Computed values

We ran r2SCAN+U on CaMn(PO4)2 (C2/m) and found that its shear elastic modulus is 63 GPa and its modulus of elasticity in tension is 153 GPa. When Ca2Au2O3 (Ibam) is calculated with r2SCAN, the crystal density is 7.56 g/cm^3, the energy relative to competing phases is 96 meV/atom and the cohesive energy (E<sub>coh</sub>) is 4.64 eV/atom. When α-lithium ferrite is calculated with r2SCAN+U, the bulk modulus is 173 GPa. When NiAl2Cl8 (C2/c) is calculated with r2SCAN+U+rVV10 (remark: the magnetic order is undecided), the largest atom-resolved magnetic moment is 1.68 μ_B, the spontaneous magnetization is 0.00 T and the energy gain of the FM state over the most stable alternative spin configuration is 0.0 meV per magnetic atom. When NiO<sub>3</sub>Pd<sub>2</sub> (Ama2) is calculated with r2SCAN+U, the crystal density is 7.39 g/cm^3 and the energy relative to competing phases is 45 meV/atom. We ran r2SCAN+U on Al<sub>3</sub>O<sub>6</sub>Ti (P1) and found that its crystal density is 4.11 g/cm^3 and its energy relative to competing phases is 45 meV/atom. When Fe<sub>2</sub>MgNiSc<sub>4</sub> (R3m) is calculated with r2SCAN (remark: the magnetic order is undecided), the net spin moment is 0.35 Bohr magnetons per atom. When Zn2MnVN4 (I-42m) is calculated with r2SCAN, the crystal density is 5.33 g/cm^3, the cohesive energy (E<sub>coh</sub>) is 4.28 eV/atom and the total DOS at the Fermi energy is 0.074 per eV per atom. When La<sub>2</sub>MgNiO<sub>5</sub> (Pnma) is calculated with r2SCAN+U, the formation energy is -2.98 eV/atom. We ran r2SCAN+rVV10 on Al2TiS4 (Pnma) and found that its atomic volume is 18.4 Å³/atom. We ran PBEsol+DMFT at 600 K with a fixed double counting, paramagnetic on C<sub>3</sub>Cr<sub>2</sub>Ta<sub>2</sub> (R-3m) (double counting: fixed, bands: pbesol, kelvin: 600) and found that its paramagnetic DMFT band gap is 0.0 eV, its DMFT mass enhancement 1/Z is 1.85, its DMFT-calculated electronic heat capacity coefficient per f.u. is 16.3 mJ/(mol K²), its local magnetic moment at long times in dynamical mean-field theory is 0.81 μ_B and its instantaneous local moment from dynamical mean-field theory is 2.19 μ_B. We ran r2SCAN on Au<sub>4</sub>Cs<sub>3</sub>Rb (P6<sub>3</sub>/mmc) and found that its atomic volume is 58.1 Å³/atom. When NaAlH<sub>4</sub> (sodium aluminium hydride) (Imma) is calculated with r2SCAN, the atomic volume is 12.6 Å³/atom. When NaAlH4 (I41/a) is measured, the volume is 11.92 Å³/atom (diffraction). When Al<sub>3</sub>Co<sub>3</sub>Mn (R-3m) is calculated with r2SCAN (remark: the magnetic order is undecided), the largest atom-resolved magnetic moment is 3.53 μ_B, the spontaneous magnetization is 0.68 T, the unsigned degree of spin polarisation at E<sub>F</sub> is 34 % and the energy gain of the FM state over the most stable alternative spin configuration is 1 meV per magnetic atom. When Ca5Al6O14 (Cmc21) is calculated with diffusion Monte Carlo on cohesion (with LDA's fixed nodes, against r2SCAN), the cohesive energy correction ΔE<sub>coh</sub> from diffusion quantum Monte Carlo is -0.04 eV/atom. When B<sub>3</sub>CsF<sub>12</sub>Mg (R-3) is calculated with r2SCAN, the energy relative to competing phases is 0 meV/atom. We ran r2SCAN on CuSiW (Cmcm) and found that its net spin moment is 0.00 Bohr magnetons per atom. When CoCuFeS<sub>4</sub>Zn (P-4m2) is calculated with r2SCAN+rVV10, the atomic volume is 17.8 Å³/atom. When Ag<sub>4</sub>Te<sub>4</sub>W (P1) is calculated with r2SCAN+rVV10, the atomic volume is 24.2 Å³/atom. When FeVO2(OH)2 (P21/m) is calculated with r2SCAN+U, the atomic volume is 8.8 Å³/atom. We ran r2SCAN+rVV10 on CLaTh (P4/nmm) and found that its formation energy is -0.27 eV/atom. When VPdAs (P-62m) is calculated with r2SCAN, the shear elastic modulus is 50 GPa and the modulus of elasticity in tension is 134 GPa. We ran r2SCAN on C<sub>5</sub>Co<sub>5</sub>GeLa<sub>6</sub> (Pmmm) and found that its bulk modulus is 101 GPa. When Ti8Co2ZnC8 (I4/mmm) (double counting: fixed, bands: r2scan, kelvin: 600) is calculated with r2SCAN+DMFT at 600 K with a fixed double counting, the percentage of magnetic-ion-derived states at the poorer edge of the DMFT gap E<sub>g</sub>, reported as 0 if E<sub>g</sub> is zero or set by a wide band is 0.00 %.